Simulation summary

With HSE06@PBE, we obtain for Ba2LaNbO6 (C2/m) (+3% uniaxial strain along [001]) a calculated bandgap energy of 4.93 eV. With GGA-PBE, we obtain for La3NbO7 (Cmcm) a harmonic average of the effective mass of holes over crystal directions of 2.224 mₑ. With GGA-PBE, we obtain for Mg6ZnO7 (R-3m) an atomic volume of 9.7 Å³/atom. With GGA-PBEsol, we obtain for MoNi (R-3m) (remark: doubtful: the cell is unstable against strain in DFT) an elastic stiffness c11 of 306.0 GPa, an elastic stiffness c12 of 299.6 GPa, an elastic stiffness c13 of 133.6 GPa, an elastic stiffness c33 of 444.6 GPa and an elastic stiffness c44 of 81.64 GPa. With GGA-PBEsol, we obtain for LaScO3 (R-3c) (keeping the LaAlO3 lattice) a mean NN distance of 1.999 Å and an average nearest-neighbor distance at the 6-coordinate Sc site of 1.940 Å. Calculations on cubic perovskite PbSnO3 (Pm-3m) with vdW-DF (remark: doubtful: the gap is so narrow that the bands may be crossed or inverted) yield a calculated lowest direct bandgap of 1.016 eV. Experiment gives PbSnO3 (Fd-3m) a band gap of 2.8 eV (powder, UV-vis diffuse reflectance). With LAK, we obtain for RuCo4Si10 (R-3m) (uniaxial [0001] strain of +3%) an average DOS within approximately ±0.4 eV of the Fermi level of 0.326 states/eV per atom. Calculations on Y2CoGa8 (P4/mmm) (uniaxial [001] strain of +2%) with GGA-PBEsol yield an average DOS within approximately ±0.4 eV of the Fermi level of 0.371 states/eV per atom. With GGA-PBEsol, we obtain for CuPt-ordered In2PAs (R3m) (+2% biaxial strain in the (0001) plane, other dimensions held) an elastic strain energy of 8.421 meV per atom and an avg. in-plane stress (+ = tension) of 2.692 GPa. Calculations on CaGa2As2 (R-3m) (uniaxial [11-20] strain of -1%) with GGA-PBE (remark: without LO-TO splitting) yield a maximum zone-center phonon frequency (no LO-TO splitting) of 264 cm⁻¹. Calculations on In2HfTiSi2 (P-3m1) with GGA-PBE yield an E_form of 0.08 eV atom⁻¹. With PBE+D3(BJ), we obtain for BiSbSeTe2 (R3m) (uniaxial [0001] strain of +2.4%) an atomic volume of 30.9 Å³/atom. Calculations on TiTaSiGe (Pmmn) (+2.4% biaxial strain in the (100) plane, other dimensions held) with r²SCAN yield a calculated bandgap energy of 0.00 eV. Calculations on LiGaS2 (P3m1) with GGA-PBE yield an E_form of -0.91 eV atom⁻¹. Calculations on HfZrNb2O8 (Amm2) (biaxially strained by +2% in the (001) plane) with PET-MAD-S 1.6 (machine-learned potential) yield an elastic strain energy of 15.28 meV per atom and an avg. in-plane stress (+ = tension) of 11.16 GPa. With GGA-PBEsol, we obtain for Ga3PAs2 (I-4m2) (keeping the Al3PAs2 lattice) (remark: without LO-TO splitting) a maximum zone-center phonon frequency (no LO-TO splitting) of 342 cm⁻¹.